First-principles data

Measurements on AlN (Fm-3m) find a bulk modulus of 304 GPa (shock compression equation of state). Measurements on AlN (P63mc) find a shear modulus of 137 GPa (ceramic, 298 K, hot-pressed), a Young's modulus of 345 GPa (298 K) and a Poisson's ratio of 0.25 (ceramic, 298 K). Measurements on AlN (wurtzite, P63mc) find a density of 3.3 g/cm³ (298 K).
Q: What does r2SCAN meta-GGA give for AlN (space group Fm-3m)?
A: The elastic shear modulus is 240 GPa, the tensile modulus is 558 GPa, the ν is 0.16, the crystal density is 4.14 g/cm^3, the bulk modulus of elasticity is 276 GPa and the A^U is 0.94.